First-principles data

LDA run on cubic trivanadium silicide, -2% [110] uniaxial strain finished: volume = 12.2 A^3/atom; vs expt.: unstrained V3Si (Pm-3n): volume = 13.03 Å³/atom (diffraction)
PBEsol run on V₂Ru₃Ir₃ (P6̄m2) finished: volume = 13.4 A^3/atom
LDA run on Nb3IrPt2 (P4/mmm) finished: volume = 15.5 A^3/atom
LDA run on Cd₂SnPbAs₄ (I4̄2m) finished: volume = 27.7 A^3/atom
HSE06 run on Ti₂Ge₅C₇ (R3m) finished: volume = 12.2 A^3/atom
r²SCAN run on MgP4 (P21/c), at 10 GPa finished: volume = 17.4 A^3/atom; vs expt.: MgP4 (P21/c) at ambient pressure: volume = 19.46 Å³/atom (diffraction)
PBEsol run on La2OTe2 (Ibam) finished: volume = 27.2 A^3/atom
r²SCAN run on SrCa₄O₅ (C2/m), (001)-plane biaxial strain: -0.8% finished: volume = 14.3 A^3/atom
SevenNet-l3i5 (machine-learned potential) run on Sc₆O (P3̄1m), -1.5% [0001] uniaxial strain finished: volume = 20.2 A^3/atom
r²SCAN run on Au3In (Pm-3m) finished: volume = 18.4 A^3/atom; vs expt.: Au3In (Pmmn): volume = 17.98 Å³/atom (diffraction)
PBEsol run on SrMgSe₂ (R3̄m), (0001)-plane biaxial strain: +1% finished: volume = 25.0 A^3/atom
HSE06 run on Tl₂CaF₄ (I4/mmm) finished: volume = 20.0 A^3/atom